{"formula": "Mn2MgSSe2", "sg": "Imm2", "case": "lattice fixed to that of MgZn2SSe2", "xc": "r2SCAN", "B_0 [GPa]": 79}
{"formula": "AlTaTi", "sg": "P63/mmc", "xc": "PBEsol", "B_0 [GPa]": 157}
{"formula": "AlCo2Fe2", "sg": "R-3m", "xc": "PET-OMat-S (machine-learned potential)", "B_0 [GPa]": 166}
{"formula": "PtWHf2", "sg": "P4/mmm", "xc": "PET-OMAD-S (machine-learned potential)", "B_0 [GPa]": 178}
{"formula": "silver gallium telluride", "sg": "I-42d", "xc": "PBEsol", "B_0 [GPa]": 50, "experiment": "bulk modulus = 41.2 GPa (by x-ray diffraction under pressure, on a powder)"}
{"formula": "CrGeO4", "sg": "P-421m", "xc": "MACE-MPA-0 (machine-learned potential)", "B_0 [GPa]": 197}
{"formula": "NiCoFe2", "sg": "P4/mmm", "xc": "PBEsol", "B_0 [GPa]": 180}
{"formula": "BeCd5S5Te", "sg": "P3m1", "xc": "PBEsol", "B_0 [GPa]": 58}
{"formula": "AgAu3Al4O8", "sg": "R-3m", "xc": "r2SCAN", "B_0 [GPa]": 189}
{"formula": "PbNiTi", "sg": "F-43m", "case": "lattice fixed to that of TiPtPb", "xc": "PET-OMat-S+D3(BJ) (machine-learned potential)", "B_0 [GPa]": 60}
{"formula": "Sc2GeS4", "sg": "Fd-3m", "case": "lattice fixed to that of Sc2GeSe4", "xc": "r2SCAN", "B_0 [GPa]": 38}
{"formula": "ordered Cd0.125Mg0.875S0.75Se0.25", "sg": "P3m1", "xc": "MACE-MPA-0 (machine-learned potential)", "B_0 [GPa]": 52}
{"formula": "Hg2PbZn3S6", "sg": "P1", "xc": "MACE-MPA-0 (machine-learned potential)", "B_0 [GPa]": 49}
{"formula": "CuY3Mg3Si2", "sg": "P-62m", "xc": "PET-MAD-S 1.6 (machine-learned potential)", "B_0 [GPa]": 66}
{"formula": "CoFeBaP2O8", "sg": "R3", "xc": "CHGNet 0.3.0 (machine-learned potential)", "B_0 [GPa]": 52}
{"formula": "HgKRbTe", "sg": "F-43m", "xc": "optB88-vdW", "B_0 [GPa]": 19}